compound, symmetry, case, functional, remark, result, measured
intermetallic Ag3In, I4/mmm, uniaxially strained by -0.8% along [001], mBEEF, -, volume per atom 18 Å3/atom, unstrained Ag3In (Pm-3m): volume 17.79 Å³/atom (diffraction)
ordered Sn0.3125Ge0.25Si0.4375, Pm, -, N12, doubtful: it includes the strain energy of another functional's geometry, formation energy 0.2 eV atom⁻¹, -
intermetallic ZrTaV4, I212121, -, PBEsol+DMFT, -, maximum long-time d-shell magnetic moment in the paramagnetic phase 0.291 μB; maximum instantaneous local moment of a d shell 1.911 μB; quasiparticle mass enhancement 1.196, -
intermetallic Ba2Pt3AuSn4, P-4m2, -, r2SCAN, -, density 10.30 g/cm3; average nearest-neighbor distance ⟨d_NN⟩ 2.894 Å; a-axis length 4.810 Å; length of lattice vector c 10.67 Å; average of the 4 shortest interatomic distances from the Au site 2.754 Å, -
intermetallic Sc2Fe2Al, Immm, -, PBEsol, -, theoretical bandgap energy 0.0 eV, -
Fe6RuGe, P4/mmm, -, PET-OMat-S (machine-learned potential), -, Voigt–Reuss–Hill shear modulus 70.43 GPa; Young's modulus E in the Hill approximation 178.3 GPa; second-order elastic constant C11 251.0 GPa; second-order elastic constant C12 23.36 GPa; second-order elastic constant C13 105.1 GPa; second-order elastic constant C33 172.8 GPa, -
NaCoRhF6 (sodium cobalt rhodium fluoride), P312, -, rSCAN, doubtful: it includes the strain energy of another functional's geometry, formation energy -2.2 eV atom⁻¹, -
C4H9Cl2F3O3PSeSb, P21/c, fixed C4H9Cl2F3O3PSSb cell, r2SCAN+D3(BJ), doubtful: two programs disagree under rVV10, harmonic mean of the directional hole effective masses 3.134 m₀, -
PbFe2F6, P-31m, -, MS-PBEl, doubtful: it includes the strain energy of another functional's geometry, formation energy -2.0 eV atom⁻¹, -
Mn3N2 (manganese nitride), I4/mmm, "(001) biaxial strain, ε = +2%", OFR2, not the ground state, average DOS within approximately ±0.2 eV of the Fermi level 0.724 states/eV per atom; spin polarization near E_F -31.30 %; maximum atom-resolved spin moment 2.828 μB, "unstrained Mn3N2 (I4/mmm): ordered moment 3.4 μB (for Mn, 11 K, neutron powder diffraction)"
intermetallic Ta2NbMo6, C2/m, -, HSE06, -, formation energy -0.1 eV atom⁻¹, -
VNiSi (vanadium nickel silicide), P63/mmc, -, PBEsol, -, lowest optical-branch frequency at the BZ center (negative for an imaginary mode) 32.52 cm-1, -
Rh2PbAs (rhodium lead arsenide), Pmc21, -, HSE12, -, theoretical bandgap energy 0.0 eV, -
Hf2C, P-3m1, on the lattice of Ta2C, vdW-DF3-opt2, -, average DOS within approximately ±0.2 eV of the Fermi level 0.565 states/eV per atom; average electron speed at the Fermi level 3.526 10⁵ m/s, -
C4H6Cl10Si4, P-1, -, rVV10, -, volume per atom 18 Å3/atom, "volume 18.94 Å³/atom (293 K, diffraction)"
ordered In0.5Al0.5Sb, Cm, -, AM05, doubtful: it relaxed to a cell whose proportions differ from the given one's by over 8%, volume per atom 25 Å3/atom, -
intermetallic Ba2RuPdZn, Imm2, -, r2SCAN, -, volume per atom 25 Å3/atom, -
O2S, Aea2, -, r2SCAN+D3(BJ), -, volume per atom 17 Å3/atom, "volume 18.45 Å³/atom (143 K, diffraction)"
Ca2PtO4 (calcium platinum oxide), Cmmm, -, DD-PBE0, -, "theoretical direct gap E_g,dir 4.053 eV", -
P2Te3, C2/m, -, LDA, without LO-TO splitting, maximum zone-center phonon frequency (no LO-TO splitting) 303 cm-1, -
Hf3C2N, P-3m1, -, PBEsol, -, average DOS within approximately ±0.2 eV of the Fermi level 0.160 states/eV per atom; Voigt–Reuss–Hill shear modulus 200.8 GPa; Young's modulus E in the Hill approximation 478.6 GPa; second-order elastic constant C11 524.3 GPa; second-order elastic constant C12 123.6 GPa; second-order elastic constant C13 131.8 GPa, -
Hg2Pb3SSe4, R3m, -, SCAN+rVV10, doubtful: it includes the strain energy of another functional's geometry, formation energy -0.3 eV atom⁻¹, -
ClSSc, Pmmn, -, r2SCAN+D3(BJ), -, volume per atom 23 Å3/atom, -
TaW3C2N2, Cm, -, r2SCAN, -, a-axis length 7.598 Å; unit-cell edge length b 2.918 Å; length of lattice vector c 7.616 Å; density 15.53 g/cm3; average nearest-neighbor distance ⟨d_NN⟩ 2.191 Å; lattice parameter β (conventional cell) 96.71 °, -